DFT results

ordered MnSe₀.₅S₀.₅ [Pmmn, #59] was studied in r²SCAN, where its enthalpy of formation equals -1.0 eV atom⁻¹.

Li₁₀Hf₂MoN₈ [P2₁/m, #11] was studied in r²SCAN, where its enthalpy of formation equals -1.1 eV atom⁻¹.

Within r²SCAN, EuTiN2 [R-3m] is found to have an enthalpy of formation of -1.5 eV atom⁻¹.

BiF5 [I4/m] was studied in r2SCAN+rVV10, where its enthalpy of formation equals -2.0 eV atom⁻¹.

SmMgCuAs₂ [P3m1, #156] was studied in r²SCAN, where its enthalpy of formation equals -1.0 eV atom⁻¹.

CuSbTe₂ [P6₃mc, #186] was studied in HSE, where its enthalpy of formation equals -0.1 eV atom⁻¹.

ordered Sr₀.₇₅Ca₀.₂₅F₂ [Pm3̄m, #221] was studied in r²SCAN, where its enthalpy of formation equals -4.2 eV atom⁻¹.

RaMo₃Se₃ [P6₃/m, #176] was studied in r2SCAN+rVV10, where its enthalpy of formation equals -1.0 eV atom⁻¹.

Experiment gives IrGa (Pm-3m) a formation enthalpy of -86.6 kJ/mol, or -0.449 eV per atom (give or take 0.019, by direct synthesis calorimetry). Within r²SCAN, CsCl-type IrGa [Pm3̄m, #221] is found to have an enthalpy of formation of -0.4 eV atom⁻¹.

Within GGA-PBEsol, Na₂₀Sr₆Pt₃ [P3̄, #147] is found to have an enthalpy of formation of -0.2 eV atom⁻¹.

Within HSE06+D3, Ca3AsI3 [Pm-3m] is found to have an enthalpy of formation of -1.6 eV atom⁻¹.

Y₃ReB₇ [Cmcm, #63] was studied in r2SCAN+rVV10, where its enthalpy of formation equals -0.7 eV atom⁻¹.